First-principles data

r2SCAN+rVV10 run on rhombohedral Li3CaMnN3 (R-3) finished: largest atomic moment = 1.61 μB, magnetisation = 0.00 T, lead of parallel spins over the best other order = -95.1 meV per magnetic atom
r²SCAN run on KTeF5 (Pbcm) finished: net moment = 0.00 μB per atom
PBE0 run on rhombohedral RbBiF6 (R-3) finished: volume = 18.4 Å³ per atom [experiment: volume 16.93 Å³/atom (diffraction)]
r2SCAN+U run on orthorhombic Cr3F8 (Cmmm) finished: largest atomic moment = 2.96 μB, magnetisation = 0.00 T, lead of parallel spins over the best other order = -36 meV per magnetic atom
r²SCAN run on CaSb2 (P21/m) finished: energy of formation = -0.72 eV per atom
r²SCAN run on orthorhombic RbCuZrS3 (Cmcm) finished: density = 4.09 g/cm³, energy above competing phases = -109 meV/atom, cohesive energy = 4.69 eV/atom
r2SCAN+D3 run on PH2Cl3 (R-3) finished: volume = 20.2 Å³ per atom
r2SCAN+U, with Gd³⁺ and U = 5 eV run on triclinic GdB5O9 (P1), U: 5, valence: 3 finished: position of the highest filled 4f level by r2SCAN+U = -5.7 eV, position of the lowest empty 4f level by r2SCAN+U = 6.2 eV
r2SCAN+D4 run on triclinic (SBrF2)(BF4) (P-1) finished: volume = 16.4 Å³ per atom
r²SCAN run on monoclinic Lu2WO5 (C2/m) finished: density = 10.03 g/cm³, energy above competing phases = 59 meV/atom, cohesive energy = 7.07 eV/atom
GGA-PBE run on tetragonal ZrAu4 (I4/m) finished: bulk modulus = 144 GPa
r²SCAN run on tetragonal KCu4Cl5 (I-4) finished: net moment = 0.00 μB per atom
HSE run on orthorhombic Y(OH)S·H2O (Pmm2) finished: computed least direct gap = 4.33 eV
GGA-PBE run on orthorhombic CaPtGe (Pnma) finished: density = 8.49 g/cm³, cohesive energy = 4.63 eV/atom, states at Fermi level = 0.45 per eV per atom
r2SCAN+U run on triclinic Mn4NF5 (P-1) finished: energy of formation = -2.17 eV per atom
HSEsol run on monoclinic Y2CdSe4 (P2/m) finished: energy of formation = -1.67 eV per atom
r2SCAN+rVV10 run on orthorhombic CsAuTe (Pmma), gap: HSE06, wavelength: 589, thickness: 500 finished: computed Kane energy of the transition across the least direct gap = 0.04 eV
r2SCAN+U run on CaMoO3 (Pnma) finished: energy of formation = -2.63 eV per atom [experiment: formation enthalpy -299.4 kcal/mol (298 K)]
PBEsol+DMFT at 600 K with a fixed double counting run on NiAs-type MnSb, double counting: fixed, kelvin: 600 finished: magnetic ions' share of the states at the poorer edge of the gap by DMFT, taken as 0 if there is no gap or a wide band sets it = 0.0 %
r²SCAN run on cubic LaAuGe (P213) finished: energy of formation = -0.83 eV per atom
r²SCAN run on MgCN2 (Pnnm) finished: volume = 10.5 Å³ per atom
r2SCAN+rVV10 run on orthorhombic LiFeSe2 (Pna21) finished: largest atomic moment = 3.49 μB, magnetisation = 0.00 T, lead of parallel spins over the best other order = -451 meV per magnetic atom
r2SCANh run on tetragonal NaSrTaS4 (I-4) finished: energy of formation = -1.57 eV per atom
r²SCAN run on orthorhombic ReMnSi (Pnma) finished: lead of parallel spins over the best other order = -124 meV per magnetic atom
r2SCAN+U run on monoclinic Pb3FeAs8O24 (P2/m) finished: density = 6.32 g/cm³, energy above competing phases = 26 meV/atom
G0W0 from r2SCAN run on cubic Ba2InTaO6 (Fm-3m) finished: least direct gap by G0W0 from r2SCAN = 6.39 eV, excess of the least direct gap over the band gap by G0W0 from r2SCAN = 0.00 eV
r²SCAN run on NaYSe2 (C2/m) finished: energy of formation = -1.95 eV per atom
r²SCAN run on monoclinic SrAlF5 (P21) finished: volume = 12.1 Å³ per atom [experiment: SrAlF5 (P21/c): volume 12.76 Å³/atom (295 K, diffraction)]
r2SCAN+U run on triclinic BeNi2F9 (P1) finished: volume = 10.3 Å³ per atom
r2SCAN+U run on monoclinic LiMnAsO4 (Pc), element: Li finished: mean binding energy of the Li = 4.20 eV per atom, mean voltage for removing all the Li = 4.20 V, swelling with the Li, against the emptied crystal = 7.2 %, energy above rivals with all the Li removed = 166 meV per atom, energy above rivals once emptied of Li = 166 meV per atom
r2SCAN+U run on tetragonal MgV2O4 (I41/a) finished: spin polarisation of a current along its best direction = 0.0 %, largest altermagnetic splitting = 0.00 eV, mean altermagnetic splitting = 0.000 eV, lead of the best altermagnetic order over the best other = -2.7 meV per magnetic atom
r²SCAN run on Cs2SeF6 (Fm-3m) finished: computed band gap = 4.78 eV